Simulation summary

With r2SCAN meta-GGA, we obtain for Na₂Ni₃S₄ (P1) a volume of 17.8 Å^3/atom.
When WSeS (P3m1) is measured, the optical gap is 1.84 eV (film, 1 layer, photoluminescence band centre). Calculations on 2H-WSeS (P63mc) with HSE06 hybrid DFT yield a calculated energy band gap of 1.67 eV.
Calculations on NaSiBO₄ (P6₃) with r²SCAN+rVV10 yield a volumetric mass density of 2.96 g/cm^3, an E_hull (compound itself excluded from the hull) of 10 meV/atom and a cohesive energy (E_coh) of 6.13 eV per atom.
Calculations on BaPt2Bi2 (P21/m) with r²SCAN+rVV10 yield a magnetization M of 0.00 μ_B/atom.
Calculations on CsLiMgAs (P3̄m1) with r2SCAN meta-GGA yield a volumetric mass density of 3.09 g/cm^3, an E_hull (compound itself excluded from the hull) of 156 meV/atom and a total DOS at the Fermi energy of 0.22 per eV per atom.
With r2SCAN meta-GGA, we obtain for SbI₃Cl₈ (P1̄) an optical permittivity ε_opt of 4.01.
Calculations on Ti₂C (R3̄m) with r2SCAN meta-GGA yield a formation energy per atom of -0.73 eV per atom.
Calculations on Er₂PdSn₆ (Cmmm) with r2SCAN meta-GGA (remark: 4f moments left out) yield a magnetization M of 0.00 μ_B/atom.
Calculations on BeWO4 (I41/amd) with an independent-particle absorption spectrum (r²SCAN, shifted to HSE06's gap) (remark: by direct transitions alone, 0.19 eV above the indirect gap) yield an E(α = 1 μm⁻¹) of 3.80 eV.
With r2SCAN meta-GGA, we obtain for NdAgTe₂ (P2₁2₁2) a volumetric mass density of 6.61 g/cm^3 and an E_hull (compound itself excluded from the hull) of 29 meV/atom.
Calculations on Ti₂O₃(C₂O₄) (P1̄) with r2SCAN meta-GGA yield an optical permittivity ε_opt of 4.58.
Calculations on GeSiBr (P3̄m1) with r2SCAN meta-GGA yield a largest principal effective mass of holes of 6.50 m₀, a splitting between the top two valence bands at the VBM of 0.00 eV, a minimum energy separation to the next conduction band for states near the CBM of 0.24 eV, a smallest separation ΔE_min to the next band for near-edge hole states of 0.00 eV, an energy separation between the CBM and the opposite-spin conduction band edge of 0.00 eV and a splitting between the spin-up and spin-down valence band maxima of 0.00 eV.
Calculations on Ti2MoPdCd (I4mm) with r2SCAN meta-GGA yield a volume of 16.5 Å^3/atom.
With r2SCAN meta-GGA, we obtain for K₄HgAs₂ (R3̄m) a magnetization M of 0.00 μ_B/atom.
Calculations on ordered Na₀.₅Li₀.₅AlTe₂ (I4̄) (carriers: holes) with PBEsol, with the gap widened to HSE06's yield an ion-clamped dielectric constant (E_g increased to the HSE06 value) of 5.3 and a total (electronic + ionic) dielectric constant with the gap shifted to that of HSE06 of 7.7.
With r2SCAN meta-GGA, we obtain for Ga(H₂PO₂)₃ (R3̄c) a magnetization M of 0.00 μ_B/atom.